r2SCAN, from the elastic constants gives W7PbCa23PoO48 [No. 2] a vL (polycrystal) of 6.35 km/s, a polycrystalline shear wave velocity vs of 3.51 km/s and a θD from the elastic constants Cij of 493 K.
r2SCAN, from the elastic constants gives GaCuSeS [No. 24] a vL (polycrystal) of 4.97 km/s, a polycrystalline shear wave velocity vs of 2.65 km/s and a θD from the elastic constants Cij of 320 K.
r2SCAN, from the elastic constants gives InLi2 [No. 191] a vL (polycrystal) of 4.14 km/s, a polycrystalline shear wave velocity vs of 2.62 km/s and a θD from the elastic constants Cij of 321 K.
r2SCAN, from the elastic constants gives Sc2MgCu2 [P4/mbm] a vL (polycrystal) of 4.94 km/s, a polycrystalline shear wave velocity vs of 2.20 km/s and a θD from the elastic constants Cij of 279 K.
r2SCAN, from the elastic constants gives sillimanite (Al2SiO5) a vL (polycrystal) of 9.61 km/s, a polycrystalline shear wave velocity vs of 5.39 km/s and a θD from the elastic constants Cij of 812 K. As measured, it has a longitudinal speed of sound of 9.6 km/s (sillimanite), a transverse speed of sound of 5.353 km/s (sillimanite, single crystal, 298 K, Hill average from single-crystal elastic constants, Brillouin scattering) and a Debye temperature of 900 K (calorimetric, adiabatic calorimetry below about 20 K).
r2SCAN+U+rVV10, from the elastic constants gives Co5Na2O10 [No. 2] a vL (polycrystal) of 5.77 km/s, a polycrystalline shear wave velocity vs of 3.21 km/s and a θD from the elastic constants Cij of 417 K.
r2SCAN, from the elastic constants predicts that KTlLa4O4Te3 [Cmmm] has a vL (polycrystal) of 3.27 km/s, a polycrystalline shear wave velocity vs of 1.76 km/s and a θD from the elastic constants Cij of 182 K.
r2SCAN, from the elastic constants predicts that TaGaO4 [No. 109] has a vL (polycrystal) of 6.87 km/s, a polycrystalline shear wave velocity vs of 3.69 km/s and a θD from the elastic constants Cij of 545 K.
r2SCAN+rVV10, from the elastic constants predicts that Lu2SiO5 [P21/c] has a vL (polycrystal) of 5.00 km/s, a polycrystalline shear wave velocity vs of 2.61 km/s and a θD from the elastic constants Cij of 371 K.
r2SCAN, from the elastic constants gives AlY2Si [No. 11] a vL (polycrystal) of 6.12 km/s, a polycrystalline shear wave velocity vs of 3.72 km/s and a θD from the elastic constants Cij of 424 K.
r2SCAN, from the elastic constants gives Zr6GeTa2O18 [C2/c] a vL (polycrystal) of 6.49 km/s, a polycrystalline shear wave velocity vs of 3.48 km/s and a θD from the elastic constants Cij of 501 K.
r2SCAN+U, from the elastic constants gives AuPt7Cu6Ca2O24 [No. 2] a vL (polycrystal) of 5.80 km/s, a polycrystalline shear wave velocity vs of 2.90 km/s and a θD from the elastic constants Cij of 438 K.
r2SCAN+rVV10, from the elastic constants gives CsSc16Te20 [P-6m2] a vL (polycrystal) of 2.86 km/s, a polycrystalline shear wave velocity vs of 1.58 km/s and a θD from the elastic constants Cij of 152 K.
r2SCAN, from the elastic constants gives ZrO2 [No. 11] a vL (polycrystal) of 5.64 km/s, a polycrystalline shear wave velocity vs of 3.23 km/s and a θD from the elastic constants Cij of 446 K. When ZrO2 (phase not stated) is measured, the longitudinal speed of sound is 7020 m/s (ceramic, sample density 5.70 g/cm3) and the transverse speed of sound is 3660 m/s (ceramic, sample density 5.70 g/cm3).